DFT results

We ran DFT-PBE on YZr₄Ni₅Sn₅ (space group R3m, rhombohedral) and found that its total magnetic moment per atom is 0.0 μB/atom. We ran DFT (LDA) on ZnPb₂ (space group I4/mcm, tetragonal) and found that its density of states within about 0.2 eV of the Fermi energy is 0.408 states/eV per atom. We ran DFT-r2SCAN on CoRuGeSi (space group P4mm, tetragonal) (under biaxial strain of -1% in the (110) plane) and found that its density of states within about 0.2 eV of the Fermi energy is 0.562 states/eV per atom, its avg. Fermi velocity vF is 2.841 10⁵ m/s, its ΔE vs. the undeformed cell is 3.612 meV per atom and its avg. in-plane stress (+ = tension) is -4.622 GPa. When InN is calculated with GFN1-xTB (tight binding), the elastic stiffness c44 is 22.86 GPa, the VRH Poisson's ratio is 0.335, the Vickers hardness predicted by an empirical model is 4.314 GPa, the isotropic aggregate VP is 4.326 km/s, the S-wave velocity of the polycrystalline material is 2.157 km/s and the elastic Debye temperature θD is 278.0 K. Measurements on it find a Vickers hardness of 11.2 GPa and a Debye temperature of 660 K (wurtzite, calorimetric, calorimetry). Measurements on InN (P63mc) find a C44 of 55 GPa (film, grazing-incidence inelastic x-ray scattering). We ran DFT-PBEsol on Lu₂RuCoC₂ (space group Pmmm, orthorhombic) and found that its mass per unit volume is 10.35 g/cm³, its ⟨dNN⟩ is 2.023 angstrom, its a-axis lattice constant is 3.530 angstrom, its unit cell dimension b is 3.818 angstrom, its length of lattice vector c is 6.357 angstrom and its mean distance d_avg of the 2 nearest atoms from the Ru site is 1.909 angstrom. When shandite-type Rh₃Pb₂Se₂ is calculated with DFT-r2SCAN, the density of states within about 0.2 eV of the Fermi energy is 0.439 states/eV per atom. When Co2GeSi (space group P21) (-1.2% uniaxial strain along [001]) is calculated with DFT-PBEsol, the V/N is 11 Å3/atom. We ran DFT-PBEsol on a two-dimensional structure of ordered GaTe₀.₅Se₀.₅ (uniaxial strain of +4.5% parallel to the shortest primitive vector) (remark: doubtful) and found that its ionization potential is 5.7 eV. We ran PET-OMat-S (machine-learned potential) on IrCuAl (space group F-43m, cubic) and found that its B0 is 159 GPa. When GaAl7P8 (space group Pm) (+2% uniaxial strain along [010]) is calculated with DFT-HSE06, the calculated band gap is 2.3 eV. When ZrTaMn (space group Imma, orthorhombic) is calculated with SevenNet-0 (machine-learned potential) (remark: doubtful: it relaxed to a cell whose proportions differ from the given one's by over 8%), the ΔHf is 0.0 eV/atom. When KBiTi₂O₆ (space group Amm2, orthorhombic) is calculated with DFT-r2SCAN (remark: doubtful: it includes the strain energy of another functional's geometry), the ΔHf is -2.7 eV/atom. We ran DFT-PBE on Y2InGaO6 (space group P-6m2) (at 4 GPa) and found that its calculated band gap is 2.3 eV. We ran DFT-PBEsol on 39R-SiC (space group R3m, rhombohedral) (under biaxial strain of +4.5% in the (0001) plane) and found that its a-axis lattice constant is 3.219 angstrom, its length of lattice vector c is 97.39 angstrom, its mass per unit volume is 2.970 g/cm³, its ⟨dNN⟩ is 1.897 angstrom, its shortest C–X distance (X in the first shell) is 1.895 angstrom and its longest C–X distance (X = first-shell neighbor) is 1.955 angstrom. When unstrained SiC (33R, R3m) is measured, a = 3.073, c = 82.94 Å (hexagonal axes). When unstrained SiC (α, P63mc) is measured, the density is 3220 kg/m³ (298 K). We ran PET-OMat-S (machine-learned potential) on wurtzite Si₀.₅Ge₀.₅ and found that its V/N is 22 Å3/atom. We ran PBE+U on Cs2FeAs2O7 (space group Cc) and found that its a-axis lattice constant is 7.879 angstrom, its unit cell dimension b is 13.79 angstrom, its length of lattice vector c is 10.50 angstrom and its β angle of the conventional unit cell is 111.1 degrees. We ran DFT-PBE on ScGaO₃ (space group Pnma, orthorhombic) and found that its a-axis lattice constant is 5.381 angstrom, its unit cell dimension b is 7.644 angstrom, its length of lattice vector c is 5.066 angstrom, its mass per unit volume is 5.185 g/cm³ and its ⟨dNN⟩ is 2.006 angstrom. We ran DFT-PBEsol on cubic Laves phase SrPd₂ (remark: without LO-TO splitting) and found that its top zone-centre optical mode is 221 cm-1. When LaLuO₃ (space group P3m1, trigonal) is calculated with DFT-PBE, the lowest optical phonon frequency at Γ (imaginary shown as negative) is 93.94 cm-1 and the average ε∞ is 4.498. When MgZn₂SeTe₂ (space group P3m1, trigonal) is calculated with PET-MAD-S 1.6 (machine-learned potential), the lowest optical phonon frequency at Γ (imaginary shown as negative) is 42.82 cm-1. When wurtzite AlSb (space group P63mc) is calculated with DFT (LDA), the effective mass of electrons is 0.15 m0. Measurements on AlSb (F-43m) find an electron mass of 0.3 m_e (mean value). When Al₂Cu (space group P-3m1, trigonal) ((0001) biaxial strain, ε∥ = +2%, ε⊥ = 0) is calculated with DFT (LDA), the density of states within about 0.2 eV of the Fermi energy is 0.229 states/eV per atom, the avg. Fermi velocity vF is 10.29 10⁵ m/s and the avg. in-plane stress (+ = tension) is 4.128 GPa. We ran DFT-PBE on Lu4Fe3B6 (space group C2/m) and found that its largest on-site spin moment is 2.430 Bohr magnetons. We ran PET-OMAD-S (machine-learned potential) on ilmenite AgBiO₃ ((0001) biaxial strain, ε∥ = -2.4%, ε⊥ = 0) and found that its ΔE vs. the undeformed cell is 15.72 meV per atom and its avg. in-plane stress (+ = tension) is -7.682 GPa. We ran revPBE on alpha-cristobalite SiO₂ and found that its V/N is 14 Å3/atom. Measurements on it find a volume of 14.27 Å³/atom (296 K, diffraction). When TaVS5 (space group I4mm) (at 3 GPa) is calculated with PET-OMAD-S (machine-learned potential), the V/N is 29 Å3/atom. When NiSn₃P₄ (space group I-42m, tetragonal) (pressure: 4 GPa) is calculated with DFT-PBE, the a-axis lattice constant is 5.625 angstrom, the length of lattice vector c is 11.29 angstrom, the mass per unit volume is 5.007 g/cm³, the ⟨dNN⟩ is 2.304 angstrom and the mean distance d_avg of the 4 nearest atoms from the Sn site is 2.546 angstrom. We ran DFT-PBE on ordered In₀.₂₅Al₀.₇₅P₀.₅As₀.₅ (space group Pm, monoclinic) (under biaxial strain of +1.6% in the (001) plane) (remark: doubtful) and found that its average ε∞ is 9.916 and its mean long-wavelength refractive index is 3.149. When TiMo (space group Cmmm) is calculated with AM05, the V/N is 16 Å3/atom. We ran DFT-HSE06 on ordered Mg₀.₅Zn₀.₅O (space group Pmn2₁, orthorhombic) (-1.6% [001] uniaxial strain) and found that its calculated lowest direct bandgap is 3.383 eV. When Mg0.5Zn0.5O (alloy, P63mc) is measured, the band gap is 4.5 eV (film). When ordered Hf₀.₂₅Zr₀.₇₅O₂ (space group Immm, orthorhombic) is calculated with SevenNet-l3i5 (machine-learned potential), the lowest optical phonon frequency at Γ (imaginary shown as negative) is 84.54 cm-1. We ran PET-MAD-S 1.6 (machine-learned potential) on Au₄InBi (space group R3, rhombohedral) (+1.5% [0001] uniaxial strain) and found that its V/N is 21 Å3/atom.